Simulation summary

CoCr2 [#227] | r2SCAN (remark: doubtful: the average over energy may be far from the value at the Fermi level itself, and can even change the other way) | mean density of states in a window of roughly ±0.2 eV centred on E_F: 0.932 states/eV per atom
Ti3Zn2Cd [Cmmm] | PBEsol | mean density of states in a window of roughly ±0.2 eV centred on E_F: 1.105 states/eV per atom | spin polarisation of the electronic states near the Fermi level: -14.45 % | modulus of rigidity (Hill average): 40.58 GPa | E_Hill: 108.5 GPa | maximum local spin moment: 0.384 μ_B | ν (Hill average): 0.336
Nb2WAl [Fm-3m] | r2SCAN | mean density of states in a window of roughly ±0.2 eV centred on E_F: 1.063 states/eV per atom | mean magnitude of the group velocity on the Fermi surface: 2.832 10⁵ m/s | Drude ħω_p (rms average over x, y and z): 4.432 eV | orientation-averaged ρλ product: 8.650 10⁻¹⁶ Ω m²
Ga2ZrLuLa [#119], at 4 GPa | HSE06 | mean density of states in a window of roughly ±0.2 eV centred on E_F: 0.811 states/eV per atom
SnAgCu [#166] | r2SCAN | mean density of states in a window of roughly ±0.2 eV centred on E_F: 0.300 states/eV per atom | Drude ħω_p (rms average over x, y and z): 6.407 eV | intraband plasma frequency ω_p (E ∥ ab): 7.171 eV | Drude ħω_p (c-axis component): 4.508 eV | orientation-averaged ρλ product: 12.85 10⁻¹⁶ Ω m² | basal-plane resistivity scaling figure of merit (ρ_0λ): 10.53 10⁻¹⁶ Ω m²
Y3Co2Ga [P4/mmm], -0.75% biaxial strain in the (001) plane | PBEsol | mean density of states in a window of roughly ±0.2 eV centred on E_F: 0.554 states/eV per atom | spin polarisation of the electronic states near the Fermi level: 13.31 % | maximum local spin moment: 0.704 μ_B | ΔE vs. the undeformed cell: 0.457 meV/atom | mean in-plane stress σ_∥ (positive = tensile): -0.653 GPa
ZnPdYGe2 [#119] | LDA | mean density of states in a window of roughly ±0.2 eV centred on E_F: 0.198 states/eV per atom
ZrCuP2 [#129] | PBEsol (remark: doubtful: the average over energy may be far from the value at the Fermi level itself, and can even change the other way) | mean density of states in a window of roughly ±0.2 eV centred on E_F: 0.330 states/eV per atom
Cu4ScMg [#216], on the lattice of MgYCu4 | r²SCAN+SOC | mean density of states in a window of roughly ±0.2 eV centred on E_F: 0.499 states/eV per atom
CuY3N [Pm-3m] | TM | mean density of states in a window of roughly ±0.2 eV centred on E_F: 1.342 states/eV per atom
SnNiMo [#194] | HSE06 (remark: doubtful: a missing or small moment may come from starting with too little spin, or none) | mean density of states in a window of roughly ±0.2 eV centred on E_F: 0.871 states/eV per atom
Zn3Al [#166], -3% biaxial strain in the (0001) plane | r²SCAN-L | mean density of states in a window of roughly ±0.2 eV centred on E_F: 0.294 states/eV per atom | mean magnitude of the group velocity on the Fermi surface: 13.62 10⁵ m/s
Sc4PAsBi2 [P2/m], at 1 GPa | HSE06 | mean density of states in a window of roughly ±0.2 eV centred on E_F: 0.152 states/eV per atom
AuSr2Sb [#123] | r2SCAN | mean density of states in a window of roughly ±0.2 eV centred on E_F: 0.285 states/eV per atom | mean magnitude of the group velocity on the Fermi surface: 6.566 10⁵ m/s | total energy with respect to the Fm-3m structure: 91.17 meV/atom
ZnAgPdSc [#216] | HSE03+SOC | mean density of states in a window of roughly ±0.2 eV centred on E_F: 0.457 states/eV per atom | mean magnitude of the group velocity on the Fermi surface: 7.276 10⁵ m/s
W2Mo [#67], on the lattice of TaW2 | LAK | mean density of states in a window of roughly ±0.2 eV centred on E_F: 0.427 states/eV per atom
SnNbTiC [#186], on the lattice of TiNbGaC | SG4 | mean density of states in a window of roughly ±0.2 eV centred on E_F: 0.467 states/eV per atom
TiSn2Te6 [#12] | r²SCAN+rVV10 | mean density of states in a window of roughly ±0.2 eV centred on E_F: 0.422 states/eV per atom
LaPd2Si [R-3m] | optB88-vdW | mean density of states in a window of roughly ±0.2 eV centred on E_F: 0.551 states/eV per atom | mean magnitude of the group velocity on the Fermi surface: 5.676 10⁵ m/s
CdZnGe2Bi4 [#82], -4.5% biaxial strain in the (001) plane | PBEsol+D3(BJ) | mean density of states in a window of roughly ±0.2 eV centred on E_F: 0.142 states/eV per atom
CdAgCa2 [#123], on the lattice of Ca2AgIn | optB88-vdW | mean density of states in a window of roughly ±0.2 eV centred on E_F: 0.808 states/eV per atom | mean magnitude of the group velocity on the Fermi surface: 5.056 10⁵ m/s
MnBaGe [#129], -3% biaxial strain in the (100) plane | PBEsol+SOC | mean density of states in a window of roughly ±0.2 eV centred on E_F: 1.019 states/eV per atom | maximum local spin moment: 3.397 μ_B | max. abs. orbital moment on a single atom: 0.019 μ_B; vs experiment: unstrained MnBaGe (P4/nmm): ordered moment = 3.7 μB (for Mn, by neutron diffraction)
CaCuSn [P4/nmm] | HISS | mean density of states in a window of roughly ±0.2 eV centred on E_F: 0.416 states/eV per atom
CsCl-type PdLi [#221] | r2SCAN | mean density of states in a window of roughly ±0.2 eV centred on E_F: 0.303 states/eV per atom | mean magnitude of the group velocity on the Fermi surface: 8.408 10⁵ m/s
L12 FeNi3 [#221], +2.4% biaxial strain in the (001) plane | r2SCAN | mean density of states in a window of roughly ±0.2 eV centred on E_F: 0.597 states/eV per atom | mean magnitude of the group velocity on the Fermi surface: 3.807 10⁵ m/s | spin polarisation of the electronic states near the Fermi level: -54.10 % | maximum local spin moment: 3.236 μ_B | ΔE vs. the undeformed cell: 10.20 meV/atom | mean in-plane stress σ_∥ (positive = tensile): 5.812 GPa; vs experiment: unstrained FeNi3 (Pm-3m): ordered moment = 2.97 μB (for Fe, neutron diffraction)
Ba4As [#221] | LAK | mean density of states in a window of roughly ±0.2 eV centred on E_F: 0.889 states/eV per atom
Al2PtW [#123] | AM05+SOC | mean density of states in a window of roughly ±0.2 eV centred on E_F: 0.472 states/eV per atom | mean magnitude of the group velocity on the Fermi surface: 6.018 10⁵ m/s
GaAg3Eu [#107] | LDA (VWN) | mean density of states in a window of roughly ±0.2 eV centred on E_F: 0.953 states/eV per atom | spin polarisation of the electronic states near the Fermi level: 52.78 % | maximum local spin moment: 6.715 μ_B
Ga6CuLa [#123], on the lattice of LaAgGa6 | r²SCAN+SOC | mean density of states in a window of roughly ±0.2 eV centred on E_F: 0.231 states/eV per atom
In4AuSb5 [R3m] | r2SCAN | mean density of states in a window of roughly ±0.2 eV centred on E_F: 0.400 states/eV per atom
TaWIr6 [P-6m2] | r2SCAN | mean density of states in a window of roughly ±0.2 eV centred on E_F: 0.409 states/eV per atom
ScSbSe [#139] | optB88-vdW | mean density of states in a window of roughly ±0.2 eV centred on E_F: 0.106 states/eV per atom